DFT results

vdW-DF2 run on strontium iron niobate (Sr2FeNbO6) (I4/m) (remark: not the ground state) finished: net spin moment = 0.50 Bohr magnetons per atom
rSCAN run on PbZnTe2 (R3m), (0001) biaxial strain, ε = +1% finished: theoretical VBM–CBM gap = 0.86 eV
r2SCAN meta-GGA run on Nb4W2CoPt (R-3m) finished: DOS within ~0.2 eV of E_F = 0.823 states/eV per atom, DOS spin polarization near E_F = -6.27 %, largest single-site spin moment (m_max) = 1.722 μB
rVV10 run on TiVNb2S8 (P-3m1) finished: bulk elastic modulus = 46 GPa
HSE06+D3 run on C2H8IN (C2/m) finished: theoretical minimum direct energy gap = 5.628 eV, m_h* (harmonic average over directions) = 1.699 m0
r2SCAN+rVV10 run on ZrTi4Co (P4/mmm) finished: volume = 16.7 Å^3/atom
r2SCAN+D3(BJ)-ATM+SOC run on Cd4Sb2S (I4/mmm) finished: volume = 27.3 Å^3/atom
r2SCAN meta-GGA run on Rb3NbO4 (I-42m), +4.5% biaxial strain in (100), no Poisson relaxation (remark: doubtful) finished: m_h* (harmonic average over directions) = 4.845 m0
DFT-LDA run on ordered In0.5Sc0.5N (P-6m2) finished: theoretical VBM–CBM gap = 0.31 eV
revTPSS run on ordered Ta0.5Nb0.5N (P-3m1) finished: theoretical VBM–CBM gap = 0.00 eV
HSE06 hybrid DFT run on CuAg3Hg2Si2S8 (P1) finished: a-axis length = 6.537 Å, b = 6.903 Å, cell length c = 7.714 Å, mass density = 5.253 g/cm³, average nearest-neighbor distance ⟨d_NN⟩ = 2.271 Å, minimum distance from Si to its nearest neighbors = 2.114 Å
HISS run on CrAlF6 (P4/mmm), P4/mmm-ordered, unlike-pair fraction 67% finished: theoretical VBM–CBM gap = 6.07 eV
DFT (PBEsol) run on AgCd2GaTe4 (Pm) finished: lowest zone-center optical phonon frequency (negative if imaginary) = 19.33 cm^-1
MACE-MPA-0 (machine-learned potential) run on Mo3Ir2Cu3 (R32) finished: elastic constant C44 = 81.28 GPa, Poisson's ratio from the Hill-averaged bulk and shear moduli = 0.363, v_L (polycrystal) = 5.152 km s⁻¹, transverse sound velocity v_t of the polycrystalline aggregate = 2.386 km s⁻¹, θ_D from elastic constants = 329.9 K
DFT (PBEsol) run on AgAl3As2Se2 (P-4m2) finished: E_form = -0.49 eV per atom
MS-PBEl run on Pb2CaB6O12 (R-3), (0001) biaxial strain, ε = -0.75% finished: m_h* (harmonic average over directions) = 1.526 m0
DFT (PBEsol) run on LaLu5IrSe2 (Amm2), lattice parameters set to LaLu5IrTe2 values finished: DOS within ~0.2 eV of E_F = 0.788 states/eV per atom
MACE-MPA-0 (machine-learned potential) run on ScHf3C2S2 (P3m1) finished: lowest zone-center optical phonon frequency (negative if imaginary) = 64.11 cm^-1
r2SCAN+D3(BJ) run on TiVSn2S8 (P2/m), +2% biaxial strain in (001), no Poisson relaxation finished: average nearest-neighbor distance ⟨d_NN⟩ = 2.451 Å, minimum distance from S to its nearest neighbors = 2.412 Å, longest S–neighbour distance in the first coordination sphere = 2.577 Å
r2SCAN meta-GGA run on AgAlGeO4 (I-4), I-4-ordered, unlike-pair fraction 33% finished: total energy minus that of the I-4 configuration in which 100% of pairs are unlike = 53.43 meV per atom
DFT (PBEsol) run on KInAs (C2/m) finished: electron effective mass = 0.16 m0
r2SCAN meta-GGA run on Cd4SSe2Te (P2/m) finished: theoretical VBM–CBM gap = 0.00 eV
PET-OMAD-S (machine-learned potential) run on Au4Ga3Sb3 (P3m1) finished: bulk elastic modulus = 84 GPa
r2SCAN meta-GGA run on Ge5C7 (Cm), (001) biaxial strain, ε = -1.2% (remark: doubtful) finished: E_strained − E_unstrained = 3.623 meV per atom
SevenNet-l3i5 (machine-learned potential) run on KRuBi2O6 (R3) finished: lowest zone-center optical phonon frequency (negative if imaginary) = 50.86 cm^-1
HSE06+D3 run on CCl3F3Ge (C2/m) finished: theoretical VBM–CBM gap = 6.45 eV
DFT (PBEsol) run on CuAl (Pm-3m) finished: DOS within ~0.2 eV of E_F = 0.313 states/eV per atom, average band velocity magnitude at E_F = 8.855 10⁵ m/s
DFT (PBEsol) run on CaZnCdWO6 (R3) finished: lowest zone-center optical phonon frequency (negative if imaginary) = 57.61 cm^-1, power reflection coefficient at 589 nm = 18.80 %, refractive index at a wavelength of 589 nm = 2.531, extinction coefficient κ (λ = 589 nm) = 0.000, refractive index at a wavelength of 193 nm = 1.961, extinction coefficient κ (λ = 193 nm) = 0.829
HSE06+D3(BJ) run on C6H10N2O4 (Ibam) finished: volume = 8.0 Å^3/atom [experimental value: volume 8.17 Å³/atom (293 K, diffraction)]
PBEsol+DMFT run on Sr2Cu2O5 (Pbam), under uniaxial strain of -2% in the [001] direction finished: largest paramagnetic-state d-shell local moment at long times = 0.011 μB, highest instantaneous on-site magnetic moment of the d electrons = 0.861 μB, quasi-particle mass in units of the bare band mass = 1.151
r2SCAN meta-GGA run on monoclinic Cu2SiS3 (Cc), +3% biaxial strain in the (001) plane finished: m_h* (harmonic average over directions) = 1.037 m0, E_strained − E_unstrained = 16.50 meV per atom, half-trace of the in-plane stress tensor (compression negative) = 4.831 GPa
HSE06 hybrid DFT run on WTaSe4 (Cmm2) finished: theoretical VBM–CBM gap = 0.00 eV